DFT results

formula & symmetry & functional & volume per atom [Å3/atom] & observed \\
\hline
Cs2HfF6 & P-3m1 & revTPSS & 20.6 & volume 19.65 Å³/atom (diffraction) \\
Cu$_2$SrO$_2$ & I4$_1$/amd & SCAN & 14.4 & - \\
thallium gallium telluride (TlGaTe$_2$) & I4/mcm & MS2 & 30.1 & volume 30.48 Å³/atom (diffraction) \\
lanthanum copper oxytelluride (LaCuOTe) & P4/nmm & SCAN & 20.2 & - \\
scheelite-type barium tungstate & - & DFT (PBE) & 17.4 & - \\
ZnErCsTe$_3$ & Cmcm & r2SCANh & 36.3 & volume 35.01 Å³/atom (153 K, diffraction) \\
L12 Pt$_3$Cr & Pm-3m & LAK & 15.5 & volume 14.52 Å³/atom (diffraction) \\
inverse spinel magnesium ferrite & Imma & r2SCANh & 10.3 & MgFe2O4 (P4122): volume 9.98 Å³/atom (diffraction) \\
Li3BO3 & P21/c & RPBE & 9.3 & volume 8.74 Å³/atom (diffraction) \\
Cu2ZnGeSe4 & I-4 & revTPSS & 21.8 & Cu2ZnGeSe4 (I-42m): volume 21.73 Å³/atom (diffraction) \\
SnIrZr & P-62c & r2SCAN+D3 & 18.9 & SnIrZr (P-62m): volume 18.88 Å³/atom (diffraction) \\
Nb3Ir & Pm-3n & DFT-LDA & 16.4 & volume 16.92 Å³/atom (diffraction) \\
C15 Mo$_2$Zr & Fd-3m & MS2 & 18.1 & volume 18.15 Å³/atom (diffraction) \\
GdPt & Pnma & DFT-LDA & 21.2 & volume 22.25 Å³/atom (diffraction) \\
Ag$_2$NbS$_8$P$_2$ & Pnma & AM05 & 21.2 & volume 20.92 Å³/atom (diffraction) \\
Bi$_7$O$_5$F$_{11}$ & C2 & revPBE & 16.4 & volume 14.85 Å³/atom (293 K, diffraction) \\